Benchmark for YMn6Sn4Ge2 (P6/mmm)

### Lattice constant c
| source | value | notes |
|---|---|---|
| PBE | 8.701 Å | calculated |
| expt. | 8.68 Å | 295 K, powder XRD |

### Lattice constant a
| source | value | notes |
|---|---|---|
| PBE | 5.345 Å | calculated |
| expt. | 5.399 Å | 295 K, powder XRD |

### Net moment
| source | value | notes |
|---|---|---|
| optB86b-vdW | 0.932 μB/atom | calculated |
| PBEsol | 0.941 μB/atom | calculated |
| PW91 | 0.943 μB/atom | calculated |
| r2SCAN | 0 μB/atom | calculated |
| PBE | 0.947 μB/atom | calculated |
| expt. | 0.9846 μB | saturation moment per atom, hexagonal, Ge on 2c, single crystal, 1.8 K, DC magnetization |